Simulation summary

## AlBNAs (P$\bar{6}$m2)
DFT (LDA) results
remark: doubtful
Hill-averaged shear modulus G$_H$: 47.65 GPa
VRH-averaged elastic modulus E: 118.5 GPa
single-crystal elastic constant C11: 413.7 GPa
single-crystal elastic constant C12: 142.8 GPa
single-crystal elastic constant C13: 2.94 GPa
single-crystal elastic constant C33: 27.96 GPa

## InGaAlSb3 (P3m1)
DFT-PBEsol results
remark: doubtful
Hill-averaged shear modulus G$_H$: 15.22 GPa
VRH-averaged elastic modulus E: 40.87 GPa
single-crystal elastic constant C11: 67.16 GPa
single-crystal elastic constant C12: 45.74 GPa
single-crystal elastic constant C13: 27.32 GPa
single-crystal elastic constant C33: 60.55 GPa

## MoTa (Pm$\bar{3}$m)
MACE-MPA-0 (machine-learned potential) results
Hill-averaged shear modulus G$_H$: 77.36 GPa
VRH-averaged elastic modulus E: 211.9 GPa
single-crystal elastic constant C11: 467.6 GPa
single-crystal elastic constant C12: 172.9 GPa
single-crystal elastic constant C44: 48.74 GPa
ν$_{VRH}$: 0.370

## AlB2-type Ga$_2$Ba
PET-OMat-S (machine-learned potential) results
Hill-averaged shear modulus G$_H$: 20.54 GPa
VRH-averaged elastic modulus E: 50.94 GPa
ν$_{VRH}$: 0.240
polycrystalline longitudinal sound velocity: 3.397 km/s
S-wave velocity of the polycrystalline material: 1.988 km/s
Debye temperature Θ$_D$ from the average sound velocity: 212.5 K

## NiPtSmSi$_2$ (I4mm)
MACE-MPA-0 (machine-learned potential) results
Hill-averaged shear modulus G$_H$: 35.43 GPa
VRH-averaged elastic modulus E: 96.45 GPa
single-crystal elastic constant C11: 184.3 GPa
single-crystal elastic constant C12: 69.60 GPa
single-crystal elastic constant C13: 95.92 GPa
single-crystal elastic constant C33: 151.5 GPa

## NdTiO2S (P4/mmm)
MACE-MPA-0 (machine-learned potential) results
Hill-averaged shear modulus G$_H$: 46.09 GPa
VRH-averaged elastic modulus E: 125.0 GPa
single-crystal elastic constant C11: 237.7 GPa
single-crystal elastic constant C12: 151.8 GPa
single-crystal elastic constant C13: 79.65 GPa
single-crystal elastic constant C33: 218.5 GPa

## TiGe$_2$O$_6$ (C2)
DFT-PBEsol results
Hill-averaged shear modulus G$_H$: 15.01 GPa
VRH-averaged elastic modulus E: 36.07 GPa
polycrystalline longitudinal sound velocity: 3.389 km/s
S-wave velocity of the polycrystalline material: 2.071 km/s
Debye temperature Θ$_D$ from the average sound velocity: 274.6 K

## magnesium metasilicate (R32)
MACE-MPA-0 (machine-learned potential) results
Hill-averaged shear modulus G$_H$: 117.1 GPa
VRH-averaged elastic modulus E: 295.2 GPa
single-crystal elastic constant C11: 355.7 GPa
single-crystal elastic constant C12: 151.5 GPa
single-crystal elastic constant C13: 101.7 GPa
single-crystal elastic constant C33: 426.0 GPa
experiment: MgSiO3 (Pnma): shear modulus 177 GPa (Brillouin scattering); MgSiO3 (phase not stated): Young's modulus 90 GPa (ceramic)

## ordered GaP$_{0.5}$As$_{0.5}$ (P3m1)
GFN1-xTB (tight binding) results
Hill-averaged shear modulus G$_H$: 33.72 GPa
VRH-averaged elastic modulus E: 85.82 GPa
single-crystal elastic constant C11: 113.6 GPa
single-crystal elastic constant C12: 41.38 GPa
single-crystal elastic constant C13: 33.53 GPa
single-crystal elastic constant C33: 121.5 GPa

## fct PtCo
EAM (force field) results
Hill-averaged shear modulus G$_H$: 66.72 GPa
VRH-averaged elastic modulus E: 182.9 GPa
single-crystal elastic constant C11: 346.4 GPa
single-crystal elastic constant C12: 165.9 GPa
single-crystal elastic constant C13: 212.1 GPa
single-crystal elastic constant C33: 261.9 GPa
experiment: PtCo (phase not stated): Young's modulus 196.13 GPa (tempered after quenching, partly ordered)

## lithium indate (R$\bar{3}$m)
MACE-MPA-0 (machine-learned potential) results
Hill-averaged shear modulus G$_H$: 42.75 GPa
VRH-averaged elastic modulus E: 111.4 GPa
single-crystal elastic constant C11: 219.6 GPa
single-crystal elastic constant C12: 78.11 GPa
single-crystal elastic constant C13: 34.90 GPa
single-crystal elastic constant C33: 143.0 GPa

## HgZnSTe (P3m1)
PET-OMat-S (machine-learned potential) results
Hill-averaged shear modulus G$_H$: 17.08 GPa
VRH-averaged elastic modulus E: 45.47 GPa
single-crystal elastic constant C11: 68.66 GPa
single-crystal elastic constant C12: 34.88 GPa
single-crystal elastic constant C13: 27.21 GPa
single-crystal elastic constant C33: 88.94 GPa